DFT (PBE) predicts that cubic yttrium(III) phosphide (Fm3̄m, No. 225) (remark: without LO-TO splitting) has a top zone-centre optical mode of 239 cm⁻¹.
DFT (PBEsol) predicts that γ′-TaCo₃ (remark: without LO-TO splitting) has a top zone-centre optical mode of 267 cm⁻¹.
rev-vdW-DF2 predicts that cubic Ta₃AlC (Pm3̄m, No. 221) (remark: without LO-TO splitting) has a top zone-centre optical mode of 699 cm⁻¹.
PET-OMAD-S (machine-learned potential) gives α-quartz silicon(IV) oxide (P3₁21, No. 152) (remark: without LO-TO splitting) a top zone-centre optical mode of 1125 cm⁻¹. Measurements on it find a highest zone-centre phonon of 1157 cm⁻¹ (1.5 K, infrared reflectivity fit).